{"compound": "Pd₃Si", "space_group": "Pm3̄m", "method": "r2SCAN", "mean atomic volume [Å³ per atom]": 14.2}
{"compound": "Y3Co8Sn4", "space_group": "P63mc", "method": "r2SCAN", "mean atomic volume [Å³ per atom]": 17.1}
{"compound": "CaIrO3-type NaMgF₃", "method": "r2SCAN", "mean atomic volume [Å³ per atom]": 10.9, "expt.": "NaMgF3 (Pnma): volume 11.16 Å³/atom (100 K, diffraction)"}
{"compound": "CuNi₃O₆", "space_group": "P1̄", "method": "r2SCAN", "mean atomic volume [Å³ per atom]": 10.2}
{"compound": "V₄O₉", "space_group": "Pnma", "method": "r²SCAN+U", "mean atomic volume [Å³ per atom]": 11.6, "expt.": "volume 11.76 Å³/atom (diffraction)"}
{"compound": "TaMnP", "space_group": "Pnma", "method": "r2SCAN", "mean atomic volume [Å³ per atom]": 13.2}
{"compound": "Li₃V₂Sb₄", "space_group": "P6₃/mmc", "method": "r2SCAN", "mean atomic volume [Å³ per atom]": 20.2}
{"compound": "Nb₂Cr₂C₃", "space_group": "P4/mmm", "method": "PBEsol", "mean atomic volume [Å³ per atom]": 10.9}
{"compound": "Ni₁₅Cu₄Ga", "space_group": "P4/mmm", "method": "r2SCAN", "mean atomic volume [Å³ per atom]": 10.8}
{"compound": "GaV₂O₄", "space_group": "I4₁/amd", "method": "r²SCAN+U", "mean atomic volume [Å³ per atom]": 10.5}
{"compound": "Rb3Ca2Cl7", "space_group": "I4/mmm", "method": "r2SCAN", "mean atomic volume [Å³ per atom]": 32.3}
{"compound": "Y3Fe4Al2", "space_group": "P-1", "method": "r2SCAN", "mean atomic volume [Å³ per atom]": 17.9}